First-principles data

* Ti$_{2}$MnFe$_{3}$ [R-3m]: r²SCAN B$_{0}$ 131 GPa
* MnInO(AsO$_{4}$) [C2/c]: r²SCAN B$_{0}$ 136 GPa
* Y$_{5}$V$_{2}$O$_{12}$ [P-1]: r2SCAN+U B$_{0}$ 159 GPa
* strontium fluoroiodide [P4/nmm]: r2SCAN+rVV10 B$_{0}$ 25 GPa
* Ti$_{3}$V$_{2}$Co$_{2}$B$_{12}$ [Immm]: r²SCAN B$_{0}$ 283 GPa
* RhSCl [P3m1]: r²SCAN B$_{0}$ 26 GPa
* L10 iron platinum [P4/mmm]: r²SCAN B$_{0}$ 218 GPa; vs lab value: FePt (L1_0 tetragonal, P4/mmm): bulk modulus 231 GPa (300 K, high-pressure synchrotron powder XRD)
* ZnBe$_{5}$N$_{4}$ [R3m]: r²SCAN B$_{0}$ 208 GPa